Calculated properties

| formula | symmetry | case | method | result | measured |
|---|---|---|---|---|---|
| Au1 Cs3 Ge4 | #59 | uniaxial strain ε = -1% along [010] | PET-OMAD-S (machine-learned potential) | volume 34.8 Å³ per atom | unstrained Au1 Cs3 Ge4 (Pmmn): volume 35.69 Å³/atom (diffraction) |
| Fe7 Pb1 | #139 | - | PET-OMat-S (machine-learned potential) | K0 120 GPa | - |
| Au1 Bi1 Sn2 | #11 | - | DFT (PBEsol) | cell length a 4.174 angstrom; lattice constant b 8.543 angstrom; lattice parameter c 5.904 angstrom; ρ_calc 10.72 g/cm^3; ⟨dNN⟩ 2.961 angstrom; lattice parameter β (conventional cell) 108.7 degrees | - |
| PtNb2Se6 | C2/m | -0.8% biaxial strain in the (010) plane | r²SCAN+D3(BJ) | average DOS within approximately ±0.2 eV of the Fermi level 0.173 states/eV per atom; ΔE vs. the undeformed cell 1.145 meV atom⁻¹; mean biaxial stress (tension positive) -0.926 GPa | - |